DFT results

Crystal & Space group & System & measured & Functional & Remark & Result \\
\hline
cubic SnTi$_{3}$ & Pm-3m & point defect Lu$_{Sn}$, site fraction 1/8 & - & WC & - & density of states N(E) averaged over approximately E$_{F}$ ± 0.4 eV 1.456 states/eV per atom \\
Ti4CoRh & P4/mmm & - & - & SOGGA11 & - & density of states N(E) averaged over approximately E$_{F}$ ± 0.4 eV 0.964 states/eV per atom \\
orthorhombic CHf$_{3}$SiTa & Aem2 & - & - & BLYP & - & density of states N(E) averaged over approximately E$_{F}$ ± 0.4 eV 0.438 states/eV per atom \\
cubic PdTi$_{2}$Zn & F-43m & point defect Sc$_{Ti}$ (next to 4 Pd and 4 Ti), site fraction 1/16 & - & HSE12s & - & density of states N(E) averaged over approximately E$_{F}$ ± 0.4 eV 0.502 states/eV per atom; near-E$_{F}$ spin polarization 11.69 %; M$_{tot}$ per cell 20.53 Bohr magnetons; maximum atom-resolved spin moment 1.493 Bohr magnetons \\
delafossite AgAlO2 & R-3m & As substituting for O, 1 in 14 & - & r2SCAN meta-GGA & - & M$_{tot}$ per cell 1 Bohr magnetons; maximum atom-resolved spin moment 0.340 Bohr magnetons \\
tetragonal CdSe$_{4}$TeZn$_{4}$ (100) & I-4m2 & 8.2-Å-thick slab & - & mBEEF & doubtful: it includes the strain energy of another functional's geometry & surface energy per unit area 0.3 J m⁻² \\
monoclinic NbSe$_{6}$Ti$_{2}$ & C2/m & - & - & rVV10 & - & density of states N(E) averaged over approximately E$_{F}$ ± 0.4 eV 0.504 states/eV per atom \\
trigonal AlIn$_{3}$N$_{3}$P (11-20) & P3m1 & 7.1-Å-thick slab & - & HSE12 & doubtful: this k-mesh is coarse for a metal & conduction band minimum below the vacuum level 4.0 eV \\
monoclinic Mg$_{2}$N$_{2}$Zn & C2/m & neutral point defect Mg$_{Zn}$, 40 atoms per supercell, pure elements as reference & - & PET-MAD-S 1.6 (machine-learned potential) & - & ΔE$_{f}$ -0.9 eV \\
tetragonal RhSn$_{4}$ (001) & I4$_{1}$/acd & 5.8-Å-thick slab & - & HISS & - & computed E$_{g}$ 0.0 eV \\
ZnTe & P6422 & C substituting for Zn, 1 in 12 & - & N12 & - & substitution energy E$_{sub}$ 5.3 eV \\
cubic BIr$_{6}$Ti$_{2}$ & Fm-3m & neutral point defect V$_{B}$, 36 atoms per supercell, pure elements as reference & - & OFR2 & doubtful: it includes the strain energy of another functional's geometry & ΔE$_{f}$ 0.2 eV \\
hexagonal CGeHfZr & P-6m2 & neutral point defect V$_{C}$, 32-atom host supercell & - & TM & - & density of states N(E) averaged over approximately E$_{F}$ ± 0.4 eV 0.434 states/eV per atom \\
orthorhombic sodium iodate & Pnma & - & volume = 14.94 Å³/atom (diffraction) & MACE-MPA-0 (machine-learned potential) & - & volume 16 Å³/atom \\
tetragonal AlNbZn$_{2}$ & P4/mmm & neutral point defect N$_{i}$, 32 atoms per supercell, pure elements as reference & - & r2SCAN meta-GGA & - & ΔE$_{f}$ 0.8 eV \\
Y4GeBiTe2 & P2/m & - & - & r2SCAN meta-GGA & - & density of states N(E) averaged over approximately E$_{F}$ ± 0.4 eV 0.286 states/eV per atom; Hill shear modulus 39.76 GPa; polycrystalline Young's modulus (Hill) 98.38 GPa; Poisson's ratio ν$_{H}$ in the Hill approximation 0.237; longitudinal acoustic velocity (polycrystalline average) 4.264 km s⁻¹; transverse sound velocity v$_{t}$ of the polycrystalline aggregate 2.503 km s⁻¹ \\
cubic Co$_{2}$MnSn & Fm-3m & - & ordered moment = 3.6 μB (L2_1, for Mn) & WC & - & density of states N(E) averaged over approximately E$_{F}$ ± 0.4 eV 0.434 states/eV per atom; near-E$_{F}$ spin polarization 48.39 %; maximum atom-resolved spin moment 3.146 Bohr magnetons \\
orthorhombic CdCu$_{2}$S$_{2}$Se$_{2}$Sn & Fmm2 & - & - & r2SCAN meta-GGA & - & a-axis lattice constant 8.077 angstrom; lattice parameter b 8.079 angstrom; lattice constant c 11.19 angstrom \\
CuSnSb & F-43m & - & - & GGA-PBEsol & - & longitudinal acoustic velocity (polycrystalline average) 3.960 km s⁻¹; transverse sound velocity v$_{t}$ of the polycrystalline aggregate 2.071 km s⁻¹; elastic Debye temperature θ$_{D}$ 244.6 K \\
Ba4ZnCdAs2Sb2 & Cm & - & - & GGA-PBEsol & - & E$_{f}$ -0.9 eV atom⁻¹ \\
HfMnRhTi & - & slab cut parallel to the (110) plane, thickness of about 9 Å, with substitution of the outermost Mn by Co & - & HISS & - & density of states N(E) averaged over approximately E$_{F}$ ± 0.2 eV 0.303 states/eV per atom \\
monoclinic Hf$_{3}$Se$_{4}$ (110) & C2/m & 13.7-Å-thick slab & - & r2SCAN meta-GGA & - & computed E$_{g}$ 0.0 eV \\
hexagonal CoIn$_{8}$ & P-62m & - & - & PET-OMat-S (machine-learned potential) & - & volume 25 Å³/atom \\
hexagonal Co$_{4}$GaLa & P-6m2 & point defect Zn$_{Ga}$, site fraction 1/6 & - & r2SCAN meta-GGA & - & density of states N(E) averaged over approximately E$_{F}$ ± 0.4 eV 0.935 states/eV per atom; near-E$_{F}$ spin polarization -55.04 %; M$_{tot}$ per cell 32.75 Bohr magnetons; maximum atom-resolved spin moment 1.815 Bohr magnetons \\